Calculated properties

crystal	space group	system	functional	remark	result	experiment
PdNi	P-3m1	(0001) plane strained biaxially by -3%, remaining dimensions unchanged	revPBE	-	mean density of states in a window of roughly ±0.2 eV centred on EF 1.785 states/eV per atom; average Fermi velocity 2.349 10⁵ m/s; DOS spin polarization near EF -71.38 %; maximum atom-resolved spin moment 0.819 μ_B	-
Ga4SbP4As	R3m	cell parameters taken from Ga4AlP4As	LDA	-	mean density of states in a window of roughly ±0.2 eV centred on EF 0.307 states/eV per atom	-
ordered TaAs0.5P0.5	Imm2	(001) biaxial strain, ε = -3%	r2SCAN	-	mean density of states in a window of roughly ±0.2 eV centred on EF 0.116 states/eV per atom; ΔE vs. the undeformed cell 36.73 meV per atom; mean in-plane normal stress in the tension-positive convention -12.07 GPa	-
NiAg	R-3m	+1.5% uniaxial strain along [0001], other dimensions held	WC	doubtful	mean density of states in a window of roughly ±0.2 eV centred on EF 1.036 states/eV per atom	-
Si5C3	Pm	at p = 3 GPa	r2SCAN	-	mean density of states in a window of roughly ±0.2 eV centred on EF 0.227 states/eV per atom	-
HfTiNb2N4	P2/m	+1.5% biaxial strain in the (001) plane, other dimensions held	PBE	-	mean density of states in a window of roughly ±0.2 eV centred on EF 0.433 states/eV per atom; ΔE vs. the undeformed cell 9.245 meV per atom; mean in-plane normal stress in the tension-positive convention 9.143 GPa	-
B2NAs	C2/m	cell parameters taken from B2NP	LDA	doubtful: the cells may differ in a second way, such as a distortion that only some of them made, so their differences needn't come from the stated change	mean density of states in a window of roughly ±0.2 eV centred on EF 0.273 states/eV per atom	-
Zr2NbN3	Immm	-	PBE	-	mean density of states in a window of roughly ±0.2 eV centred on EF 0.368 states/eV per atom	-
GdRuNiSi2	I-4m2	uniaxial strain ε = +0.75% along [001]	PBE	-	mean density of states in a window of roughly ±0.2 eV centred on EF 0.512 states/eV per atom; DOS spin polarization near EF 0.84 %; maximum atom-resolved spin moment 6.802 μ_B; ΔE vs. the undeformed cell 0.445 meV per atom; uniaxial tensile stress (negative in compression) 1.293 GPa	-
TiNbAl6	C2/m	-2% biaxial strain in the (100) plane	PBE	-	mean density of states in a window of roughly ±0.2 eV centred on EF 0.290 states/eV per atom	-
Ti3MoN2	Imm2	uniaxial strain ε = -1.5% along [010]	r2SCAN	-	mean density of states in a window of roughly ±0.2 eV centred on EF 0.631 states/eV per atom	-
Si2CGe	P3m1	(0001) biaxial strain, ε = +3%	r2SCAN	-	mean density of states in a window of roughly ±0.2 eV centred on EF 0.078 states/eV per atom	-
In5PAs2Sb2	R3m	(0001) biaxial strain, ε = +3%	PBE	doubtful	mean density of states in a window of roughly ±0.2 eV centred on EF 0.054 states/eV per atom	-
B2 TiNi	Pm-3m	-	LDA	-	mean density of states in a window of roughly ±0.2 eV centred on EF 1.332 states/eV per atom; average Fermi velocity 3.568 10⁵ m/s	-
TaTi2PtSi4	Pmmm	-	PBEsol	-	mean density of states in a window of roughly ±0.2 eV centred on EF 0.752 states/eV per atom	-
CaSn2ZnS4	P4mm	at 2 GPa	rVV10	-	mean density of states in a window of roughly ±0.2 eV centred on EF 0.192 states/eV per atom	-
TaRu2	Fd-3m	-	RPBE	-	mean density of states in a window of roughly ±0.2 eV centred on EF 1.237 states/eV per atom	-
Pd2Pt	Cmcm	at 8 GPa	PBE	-	mean density of states in a window of roughly ±0.2 eV centred on EF 1.776 states/eV per atom	-
Co	Fm-3m	-	PBE	-	mean density of states in a window of roughly ±0.2 eV centred on EF 1.144 states/eV per atom; average Fermi velocity 3.821 10⁵ m/s; DOS spin polarization near EF -73.84 %; maximum atom-resolved spin moment 1.715 μ_B	Co (cubic close-packed (fcc), nanocrystalline, Fm-3m): ordered moment 1.8 μB (film, 21.6 nm, for Co, 300 K, SQUID magnetometry)
CuInSn	I4mm	at p = 2 GPa	WC	doubtful	mean density of states in a window of roughly ±0.2 eV centred on EF 0.483 states/eV per atom; average Fermi velocity 9.448 10⁵ m/s	-
CsS2	I4/mmm	-	PBEsol	-	mean density of states in a window of roughly ±0.2 eV centred on EF 1.294 states/eV per atom; average Fermi velocity 2.243 10⁵ m/s	-
MoIrSi	F-43m	-	r2SCAN	-	mean density of states in a window of roughly ±0.2 eV centred on EF 0.733 states/eV per atom; average Fermi velocity 3.828 10⁵ m/s	-
Pt3Zn2Al	P4/mmm	cell parameters taken from Ni3Zn2Al	PBE	doubtful: the k-mesh, or the interpolation on it, may be too coarse	mean density of states in a window of roughly ±0.2 eV centred on EF 0.249 states/eV per atom	-
RuCu3	Fm-3m	-	LDA	-	mean density of states in a window of roughly ±0.2 eV centred on EF 1.188 states/eV per atom; DOS spin polarization near EF -63.80 %; maximum atom-resolved spin moment 0.816 μ_B	-